Calculated properties

compound; symmetry; case; experiment; theory; remark; result
Sn2NiCuAg4; No. 6; under biaxial strain of -3.6% in the (001) plane, other dimensions fixed; -; DFT (PBEsol); -; density of states within about 0.2 eV of the Fermi energy 0.374 states/eV per atom
ZrAl2BaO6; No. 155; -; -; PW91; doubtful: it includes the strain energy of another functional's geometry; formation energy per atom -2.98 eV atom⁻¹
SnSSe; No. 156; in the ZrSSe lattice; -; PET-OMAD-S+D3(BJ) (machine-learned potential); -; "VRH shear modulus G 26.79 GPa; Young's modulus (Voigt–Reuss–Hill average) 68.57 GPa; C11 137.9 GPa; C12 48.42 GPa; C13 27.04 GPa; C33 51.18 GPa"
MgTaInC; P-6m2; -; -; rev-vdW-DF2; -; density of states within about 0.2 eV of the Fermi energy 0.494 states/eV per atom
silica; No. 182; -; SiO2 (P3221): volume 12.55 Å³/atom (diffraction); DFT (PBE); -; volume 16.3 Å³/atom
silicon; No. 221; -; Si (Fd-3m): volume 20.02 Å³/atom (300 K, diffraction); DFT (PBE); -; volume 16.2 Å³/atom
MoWS4; -; free-standing 2D crystal, +2% uniaxial strain along the shortest lattice vector; -; GFN1-xTB (tight binding); -; "energy relative to the unstrained structure 3.443 meV atom⁻¹; σ2D (uniaxial, tensile positive) 1.770 N/m"
WNbO4; No. 65; +1.5% axial strain in the [100] direction; -; DFT (PBEsol); -; "density of states within about 0.2 eV of the Fermi energy 0.477 states/eV per atom; energy relative to the unstrained structure 4.666 meV atom⁻¹; applied uniaxial stress (σ > 0 for tension) 8.953 GPa"